Crystal	Symmetry	System	observed	Theory	Result
B2 Ni13 Y3	P6/mmm	+0.5% biaxial strain in the (0001) plane	-	DFT (PBEsol)	calculated E<sub>gap</sub> 0.00 eV
rutile (titania)	-	-	volume = 10.41 Å³/atom (diffraction)	GFN1-xTB (tight binding)	mean atomic volume 9.3 Å³ per atom